[DFT (PBEsol)] In2Ga2AsSb3 (space group R-3m), -2.25% uniaxial strain along [0001]: energy difference ΔE with respect to the unstrained lattice = 1.031 meV/atom, uniaxial stress σ (positive in tension) = -0.535 GPa
[DFT (r2SCAN)] χ-Co₃W, no spin (remark: doubtful: it includes the strain energy of another functional's geometry): ΔE vs. the FM-initialized calculation = 35.42 meV per Co atom
[DFT (r2SCAN)] La4Ir3Ge (space group Pmm2), at 3 GPa: lattice constant a = 4.149 Å, unit cell dimension b = 4.315 Å, lattice parameter c = 10.71 Å, ρ = 10.44 g/cm³, average nearest-neighbour interatomic distance = 2.823 Å, smallest first-neighbour distance of germanium = 2.589 Å
[hybrid DFT (HSE06)] TbCuC2 (space group Amm2): electronic density of states near the Fermi level (within about 0.2 eV) = 0.163 states/eV per atom, spin polarization near the Fermi level = 3.25 %, largest single-site spin moment (m_max) = 6.030 Bohr magnetons
[AM05] Y2Ni3AlGe4 (space group P-4m2) (remark: doubtful: it includes the strain energy of another functional's geometry): formation energy per atom = -0.7 eV atom⁻¹
[SOGGA11] Sn₃Ge₃Se₅Te (space group P4mm, #99), +0.8% biaxial strain in the (001) plane: calculated bandgap = 0.0 eV
[DFT (r2SCAN)] Ni₂Mn₃Cr (space group Amm2, #38), at 8 GPa: volume = 10 A^3/atom
[hybrid DFT (HSE06)] Pd₃S (space group Cmcm, #63), +3% uniaxial strain along [100]: calculated bandgap = 0.0 eV
[rVV10] C₇H₄Cl₂O (space group P2₁, #4), +3% biaxial strain in the (001) plane, other dimensions held (remark: doubtful): mh* (harmonic average over directions) = 2.954 m_0
[MS0] Sc6C (space group P-31m): volume = 23 A^3/atom
[DFT (LDA)] Ti₂CuSb₃ (space group P4̄m2, #115): electronic density of states near the Fermi level (within about 0.2 eV) = 0.788 states/eV per atom
[rev-vdW-DF2] SnHf₂S₄Se₂ (space group P3m1, #156), at 0.5 GPa: mh* (harmonic average over directions) = 0.311 m_0
[PET-OMat-S (machine-learned potential)] TaHf₃SiGe (space group C2, #5): volume = 18 A^3/atom
[DFT (LDA)] Al₃NiCo₂ (space group P3m1, #156): total magnetic moment per atom = 0.5 μB per atom
[DFT (PBEsol)] Ga₄Ir₂Mn (space group R3̄m, #166): total magnetic moment per atom = 0.4 μB per atom
[r2SCAN+D3(BJ)] Zr₃SSe₃Te₂ (space group P3m1, #156), +2.4% biaxial strain in the (0001) plane, other dimensions held: energy difference ΔE with respect to the unstrained lattice = 10.37 meV/atom, mean in-plane stress σ∥ (positive = tensile) = 2.514 GPa
[DFT (PBEsol)] Pb3SiC (space group Ima2): volume = 23 A^3/atom
[rVV10] C₃₀H₃₂N₂O₂ (space group P1̄, #2), at 4 GPa (remark: doubtful: the cell isn't fully relaxed): volume = 7 A^3/atom [experiment: C30H32N2O2 (P-1) at ambient pressure: volume = 9.14 Å³/atom (293 K, diffraction)]
[DFT (PBEsol)] GaMnNbC (space group P6̄m2, #187): electronic density of states near the Fermi level (within about 0.2 eV) = 0.649 states/eV per atom, spin polarization near the Fermi level = 1.41 %, largest single-site spin moment (m_max) = 1.044 Bohr magnetons, magnetocrystalline anisotropy energy E_MCA (positive favors an easy axis) = -0.030 meV/atom, Ku = -0.393 MJ/m³, element-resolved orbital moment for the most magnetic element = 0.010 Bohr magnetons
[WC] IrGe2 (space group C2/m): calculated bandgap = 0.0 eV
[DFT (r2SCAN)] Pt₅AgNi (space group R3m, #160): electronic density of states near the Fermi level (within about 0.2 eV) = 1.067 states/eV per atom, spin polarization near the Fermi level = -5.89 %, largest single-site spin moment (m_max) = 0.989 Bohr magnetons
[LAK] strontium digallide (space group P6/mmm, #191), +1.5% uniaxial strain along [1-100]: electronic density of states near the Fermi level (within about 0.2 eV) = 0.428 states/eV per atom, Fermi-surface average of vF = 5.551 10⁵ m/s, energy difference ΔE with respect to the unstrained lattice = 2.472 meV/atom, uniaxial stress σ (positive in tension) = 1.917 GPa
[PBEsol+DMFT] Ti4Co2AgIn4 (space group P2/m), -2.4% biaxial strain in the (001) plane: maximum dynamically screened moment of a d shell in the paramagnetic state = 0.194 Bohr magnetons, largest unscreened (instantaneous) d-shell local moment = 1.654 Bohr magnetons, quasiparticle mass enhancement = 1.231
[BLYP] In2O6BrCl (space group R3m): lowest zone-centre optic mode frequency (negative when imaginary) = 19.51 cm^-1
[hybrid DFT (HSE06)] Al₆MnCa (space group P4/mmm, #123) (remark: doubtful): spin polarization near the Fermi level = -25.36 %
[hybrid DFT (HSE06)] VSe (space group P63/mmc), +2.4% biaxial strain in the (10-10) plane, other dimensions held (remark: not the ground state): largest single-site spin moment (m_max) = 2.754 Bohr magnetons
[vdW-DF-cx] NbTiN₂ (space group P4/mmm, #123), -0.8% biaxial strain in the (001) plane: volume = 10 A^3/atom
[rVV10] C₁₀H₈N₂S₂ (space group P2₁/c, #14), at 4.5 GPa (remark: doubtful): electron band mass = 1.06 m_0
[DFT (PBEsol)] Cu₄W (space group I4/m, #87): volume = 12 A^3/atom
[DFT (r2SCAN)] Hg₃BeS₄ (space group P4̄3m, #215), +2.4% biaxial strain in the (001) plane, other dimensions held: electron band mass = 0.10 m_0
[MACE-MPA-0 (machine-learned potential)] SiZr₂N (space group Immm, #71) (remark: without LO-TO splitting): highest Γ-point phonon frequency = 715 cm^-1
[DFT (r2SCAN)] Rb2N2F (space group C2/m), +3.6% shear strain between [001] and [010]: electronic density of states near the Fermi level (within about 0.2 eV) = 0.484 states/eV per atom, energy difference ΔE with respect to the unstrained lattice = 1.150 meV/atom, shear stress σs = 0.471 GPa